Computed values

As measured, Bi2Te3 (R-3m) has a volume of 33.87 Å³/atom (diffraction). PET-OMAD-S+D3(BJ) (machine-learned potential) gives rhombohedral Bi$_2$Te$_3$ (space group R-3m) a cell volume per atom of 31.5 Å³ per atom.
LDA gives tetragonal CoIr$_3$C (space group P4/mmm) a net magnetic moment μ of 0.34 μB/atom.
PBEsol gives the (001) face of orthorhombic BiPO$_4$ (space group Cmcm) (slab thickness = 10.8 Å) an EA of 3.39 eV.
SevenNet-0 (machine-learned potential) predicts that rhombohedral Na$_8$HfO$_6$ (space group R-3) has an elastic stiffness coefficient c$_{44}$ of 42.06 GPa, a Γ-point frequency of the computational cell's topmost phonon branch of 561.1 cm^-1, a VRH Poisson's ratio of 0.306, a longitudinal sound velocity v$_l$ (polycrystalline) of 5.028 km/s, an aggregate shear-wave velocity V$_S$ of 2.657 km/s and an elastic Debye temperature θ$_D$ of 374.7 K.